First-principles data

According to B3PW91, GaSb (gallium antimonide) (at 1.5 GPa) has a theoretical bandgap of 1.18 eV. In experiments on GaSb (zincblende, F-43m) at ambient pressure, the band gap is 0.67 eV (300 K).
According to MN12-SX, SrMg₂Bi₂ intermetallic (I4/mmm) (-2% (001) biaxial strain) has a theoretical bandgap of 0.86 eV.
According to HSE06, Be₄PbSSe₄ (I4̄m2) (at the lattice parameters of CdBe₄SSe₄) has a theoretical bandgap of 0.92 eV.
At the HSE06 level, AgCu₂Bi intermetallic (Pmmn) shows a theoretical bandgap of 0.00 eV.
According to rev-vdW-DF2, BaIrRhO6 (P312) (+0.5% uniaxial strain along [0001]) has a theoretical bandgap of 0.00 eV.
At the r2SCAN level, AuCuAl (P3m1) (on the lattice of AuCuZn) shows a theoretical bandgap of 0.00 eV.
At the HSE06 level, Mg₂HgZn₃Se₆ (magnesium mercury zinc selenide) (P3m1) shows a theoretical bandgap of 1.44 eV.
According to WC, Rb₂ScCl₅ (rubidium scandium chloride) (P4/mmm) has a theoretical bandgap of 3.28 eV.
According to LDA, GaAl₃InCuO₈ (R3m) (remark: doubtful: the gap is so narrow that the bands may be crossed or inverted) has a theoretical bandgap of 0.03 eV.
At the evGW0@PBEsol level, Au₃TaS₄ (gold tantalum sulfide) (P4̄3m) shows a theoretical bandgap of 1.09 eV.
At the HISS+SOC level, PtHf₃S₃Se₅ (P3m1) shows a theoretical bandgap of 0.82 eV.
According to HISS, ZrHf₄S₅Se₅ (P3m1) has a theoretical bandgap of 1.24 eV.
According to HSE06, BAl3P3As (Pmm2) has a theoretical bandgap of 1.56 eV.
According to TPSS, Sc₂InYN₄ (scandium indium yttrium nitride) (Cmmm) has a theoretical bandgap of 0.81 eV.
At the r2SCAN+rVV10 level, Pb₃Si₅ (lead silicide) (I4̄2m) shows a theoretical bandgap of 0.00 eV.
At the HSE06 level, Mo₆CuAl intermetallic (Pm3̄) shows a theoretical bandgap of 0.00 eV.
At the PBE0-1/3 level, SrS2 (Immm) shows a theoretical bandgap of 3.05 eV. In the lab, SrS2 (C2/c) shows a band gap of 2.47 eV (nanostructure, diffuse reflectance).
At the evGW0@r2SCAN level, Ga₃InNP₂As (Pmm2) (-1.5% (001) biaxial strain) shows a theoretical bandgap of 0.62 eV.
According to EV93, Cu₂Sr₂SSeF₂ (P4mm) has a theoretical bandgap of 1.89 eV.
At the HSE06 level, RhIn2 (Cmc21) (+3% uniaxial strain along [001]) shows a theoretical bandgap of 0.00 eV.
According to PBE0, LiVOsSi (lithium vanadium osmium silicide) (F4̄3m) has a theoretical bandgap of 1.64 eV.
According to DSH, Ca₄Sr₂TeSe₅ (C2/m) has a theoretical bandgap of 3.17 eV.
According to r2SCAN+D3(BJ), 2H-SnS2 (P-3m1) (at 3 GPa) has a theoretical bandgap of 1.47 eV. As measured, SnS2 (berndtite, P-3m1) at ambient pressure has a band gap of 2.1 eV.
According to HISS, Sr₃Ba₃S₂Se₄ (C2) has a theoretical bandgap of 3.27 eV.
At the HSE06 level, rocksaline MoMgN₂ (sheared by +6.75% between the [0001] and [112̄0] axes) shows a theoretical bandgap of 1.20 eV.
At the PBE0 level, GaBNAs (P6̄m2) (at 1 GPa) shows a theoretical bandgap of 0.88 eV.
According to HISS, ScHfZnGa (P4mm) has a theoretical bandgap of 0.00 eV.
At the DD-r2SCANH level, CaCdZn₂S₄ (calcium cadmium zinc sulfide) (Amm2) shows a theoretical bandgap of 3.43 eV.
At the GW (G0W0 from HSE06) level, BaSe (barium selenide) (R3m) shows a theoretical bandgap of 3.54 eV. In the lab, BaSe (Fm-3m) shows a band gap of 3.58 eV.
At the PBEsol level, Ge₃C (R3̄m) (at the lattice parameters of Si₃C) shows a theoretical bandgap of 0.00 eV.
According to PBEsol, ScZrRh₆ intermetallic (P4/mmm) has a theoretical bandgap of 0.00 eV.
At the HSEsol level, Ir₂ZnAl intermetallic (Fm3̄m) shows a theoretical bandgap of 0.00 eV.